How well do first-principles methods describe Ni3(AsO4)2 (Cmce)?

Volume
- calculated, PBE+U: 10.91 Å³/atom
- calculated, r2SCAN+U+rVV10: 10.4 Å³/atom
- calculated, r²SCAN: 10.43 Å³/atom
- calculated, r2SCAN+U: 10.51 Å³/atom
- experiment: 10.51 Å³/atom (diffraction)